Crystal	Space group	Case	Theory	Computed band gap [eV]	experiment
CrCo2Ge	Fm-3m	-	HSE06 hybrid DFT	0.0	-
Au2 La8 Pt1	-	(110) thin film, film thickness ~10 Å, plane indexed on the ordered lattice	HISS	0.0	-
ceria (CeO2)	Fm-3m	-	DFT-LDA	2.0	band gap 3.25 eV (fluorite, powder, diffuse reflectance)
Ge1 Hf1 O8 Sn2(001)	Immm, no. 71	film 10.0 angstroms in thickness	HSE06 hybrid DFT	2.6	-
Mo2 Ta1	P4/mmm, no. 123	-	LDA (VWN)	0.0	-
Au2 Mg1 Y1(10-10)	P63/mmc, no. 194	film 4.0 angstroms in thickness	HSE06 hybrid DFT	0.0	-
Ag5 La4 Pd2(001)	P2/m, no. 10	film 8.9 angstroms in thickness	HSE06 hybrid DFT	0.0	-
Bi2 Ge2 O7	C2/m, no. 12	-	DFT (PBEsol)	1.9	-
Mo2 S6 W1	Cm, no. 8	nanosheet, number of layers: 4	mBEEF	1.0	-
Nb1 Ni1 Te5	Cmcm, no. 63	nanosheet, number of layers: 2	HSE06+D3(BJ)	0.0	-
Zr5Ti4Ir4	I4/m	(110) surface, 7.5 Å film	HSE06 hybrid DFT	0.0	-
monoclinic ZrO2	-	-	HSE06@PBE	5.6	band gap 5.5 eV